Simulation summary

formula & space group & case & theory & remark & highest Γ-point phonon frequency [1/cm] & experiment \\
\hline
Ca2AuBi & Fm-3m & -0.75% biaxial strain in the (001) plane & SOGGA & without LO-TO splitting & 183 & - \\
VCuNi & P6̄m2, no. 187 & same cell size and shape as VPtNi & PET-OMat-S (machine-learned potential) & without LO-TO splitting & 229 & - \\
C₉Si & R3m, no. 160 & - & DFT-r2SCAN & without LO-TO splitting & 1301 & - \\
ScAuS2 & P3m1 & - & PET-MAD-S 1.6 (machine-learned potential) & without LO-TO splitting & 369 & - \\
InGa5B2Sb8 & R3m & - & MACE-MPA-0+D3(BJ) (machine-learned potential) & without LO-TO splitting & 486 & - \\
Ga₃Al₂P₂Sb₃ & R3m, no. 160 & - & SevenNet-0 (machine-learned potential) & without LO-TO splitting & 402 & - \\
BaPdTe & F4̄3m, no. 216 & - & rVV10 & without LO-TO splitting & 115 & - \\
CaLaSe₂ & P4/mmm, no. 123 & - & PET-OMAD-S (machine-learned potential) & without LO-TO splitting & 179 & - \\
InPS & P2₁/m, no. 11 & - & DFT-PBEsol & without LO-TO splitting & 371 & - \\
HgRhNiIn & F-43m & - & WC & without LO-TO splitting & 187 & - \\
HgBi₂F₈ & C2/m, no. 12 & - & SevenNet-l3i5 (machine-learned potential) & without LO-TO splitting & 506 & - \\
Ta2VFeCo2 & C2/m & - & DFT-r2SCAN & without LO-TO splitting & 341 & - \\
GeSi₅ & I4̄m2, no. 119 & - & DFT-PBEsol & without LO-TO splitting & 495 & - \\
Mo3WO12 & Cm & -1.2% biaxial strain in the (001) plane & DFT-PBEsol & without LO-TO splitting & 1024 & - \\
SnO & Pmn2₁, no. 31 & sheared by +2.25% between the [100] and [010] axes & r²SCAN+rVV10 & without LO-TO splitting & 527 & - \\
HfTiPtSe₆ & P3m1, no. 156 & - & r²SCAN+D3(BJ) & without LO-TO splitting & 287 & - \\
ScTaO₄ & I4̄m2, no. 119 & uniaxial [001] strain of -2.25%, laterally clamped & DFT-r2SCAN & without LO-TO splitting & 699 & - \\
hcp Ag & P63/mmc & -1% biaxial strain in the (11-20) plane & DFT-r2SCAN & without LO-TO splitting & 167 & - \\
SrTl₂Sb₂ & R3̄m, no. 166 & - & PET-OMat-S (machine-learned potential) & without LO-TO splitting & 123 & - \\
MgCoSb & F4̄3m, no. 216 & - & DFT (LDA) & without LO-TO splitting & 272 & - \\
RbCrF6 & R-3 & -2.4% biaxial strain in the (0001) plane & MACE-MPA-0 (machine-learned potential) & without LO-TO splitting & 572 & - \\
Pd₃TeS₂Se₃ & P3m1, no. 156 & - & rVV10 & without LO-TO splitting & 266 & - \\
Ag2Al & Cmmm & - & DFT-PBEsol & without LO-TO splitting & 248 & - \\
wurtzite BP & - & under biaxial strain of +2.25% in the (112̄0) plane & DFT-r2SCAN & without LO-TO splitting & 799 & unstrained BP (zinc blende, F-43m): highest zone-centre phonon 794 cm⁻¹ (300 K, Raman scattering) \\